Relaxed structures from a DFT study of interstitial N in GeSi (F-43m); ordered model

They can include metastable forms, forms that only their symmetry keeps from distorting, and reference structures, such as a clean host or a free molecule. Many lattices were held, and may come from another functional.

A supercell with the defect (32 Ge, 1 N and 32 Si atoms, charge +1), relaxed in r2SCAN:
65
Lattice="0 11.1066 0 -11.1066 0 0 0 0 11.1066" pbc="T T T"
N -8.33 1.664 0
Ge -2.777 2.776 0
Ge -8.329 3.52 -0.001
Ge -0.069 5.652 0.015
Ge -8.33 8.346 0
Ge -2.776 8.349 0
Ge -5.515 11.037 0.042
Si -9.517 1.147 1.187
Si -4.158 1.384 1.383
Si -1.351 4.143 1.367
Si -9.722 6.981 1.392
Si -4.102 6.96 1.416
Si -6.9 9.654 1.43
Si -1.401 9.713 1.396
Si -6.801 4.377 1.529
Ge -10.937 2.736 2.608
Ge -2.767 0.011 2.78
Ge -5.544 2.754 2.785
Ge -2.744 5.518 2.78
Ge -8.345 5.652 2.845
Ge -5.509 8.301 2.821
Ge -0.013 8.34 2.79
Ge -8.288 11.037 2.814
Si -1.321 1.403 4.098
Si -9.697 4.143 4.128
Si -6.947 1.384 4.172
Si -4.157 4.153 4.173
Si -1.388 6.93 4.165
Si -6.913 6.96 4.228
Si -9.726 9.713 4.178
Si -4.147 9.735 4.183
Ge -0.003 0.011 5.543
Ge -0.003 5.518 5.521
Ge -5.55 0.011 5.563
Ge -8.33 2.776 5.553
Ge -2.777 2.757 5.553
Ge -5.55 5.518 5.585
Ge -8.33 8.349 5.553
Ge -2.777 8.321 5.553
Si -9.713 1.384 6.935
Si -1.396 4.153 6.934
Si -4.165 6.93 6.941
Si -9.746 6.96 6.878
Si -6.934 9.713 6.928
Si -1.407 9.735 6.923
Si -4.232 1.403 7.009
Si -6.963 4.143 6.978
Ge -2.787 0.011 8.327
Ge -0.008 2.754 8.321
Ge -2.809 5.518 8.327
Ge -8.315 5.653 8.261
Ge -5.54 8.34 8.316
Ge -0.044 8.301 8.286
Ge -8.372 11.037 8.292
Ge -5.722 2.737 8.499
Si -9.859 4.377 9.577
Si -1.395 1.384 9.724
Si -4.201 4.143 9.739
Si -6.937 6.981 9.714
Si -1.451 6.96 9.69
Si -9.759 9.654 9.677
Si -4.152 9.713 9.711
Si -7.143 1.147 9.92
Ge -5.484 5.653 11.091
Ge -0.038 11.037 11.065

A supercell with the defect (108 Ge, 1 N and 108 Si atoms, charge +1), relaxed in r2SCAN:
217
Lattice="0 16.6599 0 -16.6599 0 0 0 0 16.6599" pbc="T T T"
Ge -5.553 0.003 0
Ge -8.335 2.776 0.006
Ge -13.898 3.523 0.015
Ge -5.554 5.546 -0.001
Ge -0.073 5.675 0.01
Ge -13.882 8.369 -0.001
Ge -2.807 8.358 0.002
Ge -11.096 11.108 0
Ge -5.552 11.113 -0.001
Ge -13.884 13.86 0
Ge -8.313 13.866 0.009
Ge -11.069 16.57 0.04
Si -15.065 1.146 1.182
Si -9.719 1.375 1.383
Si -4.159 1.388 1.386
Si -6.941 4.16 1.391
Si -1.353 4.156 1.356
Si -4.155 6.925 1.384
Si -15.275 6.999 1.391
Si -9.668 7.003 1.414
Si -12.485 9.734 1.398
Si -6.914 9.72 1.395
Si -1.402 9.728 1.389
Si -15.275 12.481 1.391
Si -9.695 12.472 1.397
Si -4.172 12.495 1.389
Si -12.464 15.19 1.423
Si -1.407 15.233 1.389
Si -6.94 15.275 1.39
Si -12.358 4.387 1.532
Ge -16.469 2.759 2.585
Ge -2.758 0.003 2.762
Ge -11.102 2.755 2.785
Ge -5.549 2.773 2.776
Ge -2.752 5.535 2.766
Ge -8.321 5.553 2.78
Ge -13.893 5.675 2.849
Ge -5.539 8.314 2.779
Ge -11.088 8.363 2.793
Ge -0.014 8.356 2.79
Ge -13.882 11.107 2.786
Ge -8.303 11.099 2.787
Ge -2.785 11.111 2.78
Ge -11.078 13.829 2.807
Ge -5.545 13.895 2.778
Ge -0.002 13.866 2.779
Ge -13.846 16.575 2.815
Ge -8.331 16.658 2.783
Si -1.283 1.394 4.059
Si -15.239 4.156 4.129
Si -12.502 1.373 4.168
Si -6.939 1.387 4.167
Si -9.716 4.165 4.168
Si -4.149 4.156 4.156
Si -6.931 6.932 4.172
Si -1.384 6.934 4.16
Si -12.465 7.005 4.217
Si -15.272 9.728 4.178
Si -9.697 9.73 4.187
Si -4.163 9.711 4.166
Si -12.487 12.47 4.19
Si -6.928 12.502 4.171
Si -1.394 12.49 4.17
Si -15.273 15.233 4.184
Si -9.712 15.261 4.171
Si -4.152 15.283 4.165
Ge -16.646 0.003 5.534
Ge -13.875 2.776 5.549
Ge -2.716 2.765 5.492
Ge -16.65 5.535 5.529
Ge -5.547 0.002 5.552
Ge -8.327 2.775 5.555
Ge -5.54 5.541 5.554
Ge -11.1 5.554 5.563
Ge -8.319 8.321 5.562
Ge -2.774 8.322 5.55
Ge -13.886 8.358 5.583
Ge -11.095 11.1 5.58
Ge -5.548 11.104 5.554
Ge -0.004 11.111 5.561
Ge -13.873 13.867 5.568
Ge -8.32 13.884 5.562
Ge -2.776 13.886 5.552
Ge -11.098 16.656 5.554
Si -15.269 1.388 6.936
Si -9.717 1.387 6.945
Si -4.139 1.391 6.915
Si -12.491 4.161 6.944
Si -6.938 4.16 6.945
Si -1.379 4.156 6.925
Si -15.267 6.925 6.931
Si -4.164 6.937 6.94
Si -6.938 9.718 6.945
Si -1.39 9.711 6.939
Si -15.273 12.495 6.948
Si -4.164 12.494 6.94
Si -12.494 15.273 6.945
Si -6.935 15.276 6.947
Si -1.388 15.283 6.929
Si -9.709 6.933 6.953
Si -12.486 9.719 6.97
Si -9.712 12.503 6.956
Ge -13.883 0.003 8.329
Ge -8.329 0.002 8.335
Ge -2.776 0.002 8.323
Ge -11.106 2.773 8.335
Ge -5.55 2.767 8.327
Ge 0.001 2.773 8.326
Ge -13.882 5.546 8.33
Ge -8.328 5.541 8.342
Ge -2.778 5.541 8.316
Ge -11.102 8.313 8.344
Ge -5.553 8.326 8.329
Ge -0.003 8.314 8.315
Ge -13.882 11.113 8.328
Ge -8.328 11.104 8.334
Ge -2.778 11.104 8.325
Ge -11.104 13.895 8.339
Ge -5.553 13.881 8.329
Ge -0.002 13.895 8.322
Si -12.499 1.388 9.725
Si -6.965 1.39 9.741
Si -1.391 1.387 9.716
Si -15.275 4.16 9.717
Si -9.727 4.156 9.735
Si -4.169 4.16 9.714
Si -12.497 6.924 9.73
Si -6.943 6.937 9.719
Si -1.396 6.932 9.707
Si -15.279 9.72 9.691
Si -9.716 9.711 9.721
Si -4.169 9.718 9.714
Si -12.494 12.493 9.711
Si -6.943 12.495 9.719
Si -1.394 12.502 9.705
Si -15.274 15.274 9.716
Si -9.719 15.284 9.732
Si -4.171 15.276 9.712
Ge -11.12 0.004 11.125
Ge -5.558 0.002 11.106
Ge -13.89 2.776 11.112
Ge -2.779 2.775 11.103
Ge -11.117 5.532 11.133
Ge -5.566 5.541 11.104
Ge -0.004 5.553 11.097
Ge -8.331 8.322 11.108
Ge -2.786 8.321 11.095
Ge -13.878 8.358 11.075
Ge -11.101 11.11 11.098
Ge -5.557 11.104 11.105
Ge -0.011 11.099 11.08
Ge -13.893 13.866 11.09
Ge -8.33 13.887 11.106
Ge -2.786 13.884 11.096
Ge -0.007 16.658 11.107
Ge -8.385 2.761 11.161
Si -15.297 7.003 12.445
Si -15.266 1.375 12.496
Si -4.169 1.387 12.493
Si -12.523 4.149 12.535
Si -6.959 4.156 12.503
Si -1.392 4.166 12.492
Si -9.723 6.934 12.499
Si -4.177 6.933 12.485
Si -12.494 9.728 12.483
Si -6.945 9.711 12.492
Si -1.411 9.73 12.473
Si -15.281 12.472 12.471
Si -9.714 12.491 12.49
Si -4.18 12.503 12.489
Si -12.496 15.232 12.474
Si -6.956 15.284 12.495
Si -1.395 15.261 12.489
Si -9.819 1.395 12.595
Ge -13.872 5.668 13.813
Ge -13.924 16.57 13.845
Ge -8.349 0.003 13.897
Ge -5.559 2.773 13.883
Ge -0.008 2.755 13.878
Ge -8.357 5.532 13.893
Ge -2.787 5.554 13.877
Ge -5.568 8.313 13.878
Ge -11.092 8.354 13.869
Ge -0.017 8.363 13.865
Ge -13.884 11.108 13.872
Ge -8.321 11.11 13.877
Ge -2.804 11.1 13.871
Ge -0.031 13.829 13.855
Ge -11.104 13.867 13.88
Ge -5.562 13.895 13.88
Ge -2.778 16.656 13.875
Ge -11.296 2.737 14.072
Si -15.416 4.387 15.134
Si -1.441 7.005 15.242
Si -15.306 15.19 15.24
Si -6.949 1.388 15.275
Si -1.392 1.373 15.278
Si -9.758 4.149 15.299
Si -4.168 4.161 15.268
Si -6.954 6.924 15.274
Si -12.492 6.995 15.268
Si -15.281 9.734 15.261
Si -9.706 9.728 15.271
Si -4.193 9.719 15.262
Si -12.493 12.483 15.269
Si -6.935 12.493 15.27
Si -1.414 12.47 15.264
Si -9.698 15.232 15.272
Si -4.168 15.273 15.27
Si -12.692 1.134 15.469
Ge -11.037 5.668 16.648
Ge -2.791 13.867 16.65
Ge -0.039 16.575 16.622
N -13.876 1.666 16.652
Ge -2.773 2.776 16.652
Ge -8.299 8.358 16.654
Ge -0.01 11.107 16.658

A supercell with the defect (32 Ge, 1 N and 32 Si atoms, charge +1), relaxed in HSE06 with r2SCAN's correction to the forces for the k-mesh:
65
Lattice="0 11.0927 0 -11.0927 0 0 0 0 11.0927" pbc="T T T"
N -8.321 1.675 0
Ge -2.772 2.769 -0.001
Ge -8.321 3.52 0
Ge -0.07 5.643 0.014
Ge -2.773 8.338 -0.001
Ge -5.51 11.021 0.042
Si -9.505 1.139 1.184
Si -4.153 1.377 1.381
Si -1.349 4.131 1.366
Si -4.095 6.946 1.415
Si -9.711 6.968 1.39
Si -6.892 9.636 1.429
Si -1.399 9.697 1.394
Si -6.788 4.373 1.532
Ge -10.92 2.725 2.599
Ge -2.761 0.008 2.775
Ge -5.535 2.747 2.781
Ge -2.738 5.507 2.774
Ge -8.335 5.643 2.842
Ge -5.5 8.285 2.816
Ge -0.012 8.325 2.784
Ge -8.275 11.019 2.807
Si -1.32 1.398 4.092
Si -9.687 4.131 4.121
Si -6.939 1.378 4.166
Si -4.153 4.144 4.167
Si -6.906 6.948 4.225
Si -1.387 6.917 4.16
Si -9.714 9.697 4.171
Si -4.143 9.718 4.178
Ge -0.003 0.008 5.533
Ge -8.32 2.77 5.544
Ge -2.774 2.75 5.546
Ge -0.002 5.507 5.51
Ge -8.319 8.338 5.546
Ge -2.773 8.307 5.544
Ge -5.543 0.009 5.555
Ge -5.543 5.508 5.577
Si -9.702 1.377 6.925
Si -1.395 4.144 6.925
Si -9.736 6.946 6.867
Si -4.161 6.917 6.933
Si -6.926 9.698 6.922
Si -1.406 9.718 6.915
Si -4.23 1.398 7.002
Si -6.956 4.133 6.969
Ge -8.302 5.644 8.247
Ge -2.783 0.009 8.315
Ge -0.009 2.747 8.307
Ge -2.804 5.508 8.315
Ge -5.532 8.326 8.305
Ge -0.044 8.286 8.272
Ge -8.362 11.021 8.282
Ge -5.717 2.732 8.489
Si -9.852 4.373 9.56
Si -1.394 1.377 9.711
Si -4.197 4.133 9.728
Si -1.453 6.948 9.678
Si -6.93 6.968 9.702
Si -9.749 9.636 9.664
Si -4.149 9.698 9.698
Si -7.138 1.143 9.91
Ge -0.035 11.019 11.048
Ge -5.475 5.644 11.075
Ge -8.319 8.333 11.091

A supercell with the defect (32 Ge, 1 N and 32 Si atoms, charge +1), relaxed in PBEsol with r2SCAN's correction to the forces for the k-mesh:
65
Lattice="0 11.1205 0 -11.1205 0 0 0 0 11.1205" pbc="T T T"
Ge -0.07 5.661 0.015
Ge -5.517 11.047 0.039
Si -9.526 1.149 1.185
Si -4.161 1.381 1.384
Si -1.352 4.144 1.367
Si -9.733 6.988 1.391
Si -4.105 6.965 1.419
Si -6.909 9.666 1.432
Si -1.405 9.72 1.401
Si -6.804 4.382 1.539
Ge -10.939 2.74 2.597
Ge -2.768 0.011 2.784
Ge -5.551 2.749 2.79
Ge -2.748 5.519 2.783
Ge -8.357 5.661 2.849
Ge -5.515 8.31 2.825
Ge -0.014 8.345 2.793
Ge -8.301 11.05 2.821
Si -1.316 1.409 4.095
Si -9.708 4.144 4.131
Si -6.957 1.38 4.181
Si -4.164 4.151 4.178
Si -1.391 6.932 4.171
Si -6.92 6.963 4.236
Si -9.742 9.72 4.184
Si -4.15 9.746 4.189
Ge -0.005 0.011 5.546
Ge -0.004 5.519 5.527
Ge -5.554 0.01 5.571
Ge -8.339 2.78 5.56
Ge -2.778 2.753 5.557
Ge -5.557 5.517 5.593
Ge -2.78 8.328 5.559
Ge -8.34 8.357 5.558
Si -9.726 1.381 6.94
Si -1.399 4.151 6.942
Si -4.17 6.932 6.949
Si -9.761 6.966 6.884
Si -6.94 9.719 6.935
Si -1.41 9.746 6.929
Si -4.243 1.407 7.022
Si -6.972 4.142 6.992
Ge -2.792 0.01 8.333
Ge -0.012 2.749 8.329
Ge -2.815 5.517 8.336
Ge -8.324 5.66 8.268
Ge -5.546 8.343 8.326
Ge -0.046 8.31 8.294
Ge -8.381 11.048 8.296
Ge -5.741 2.729 8.52
Si -9.881 4.382 9.582
Si -1.402 1.38 9.737
Si -6.95 6.986 9.729
Si -1.457 6.963 9.699
Si -9.773 9.666 9.688
Si -4.155 9.718 9.72
Si -4.213 4.142 9.751
Si -7.153 1.141 9.932
N -8.338 1.656 11.117
Ge -2.781 2.78 11.118
Ge -8.336 3.532 11.115
Ge -5.489 5.659 11.103
Ge -8.34 8.361 11.119
Ge -2.779 8.357 11.119
Ge -0.042 11.05 11.08
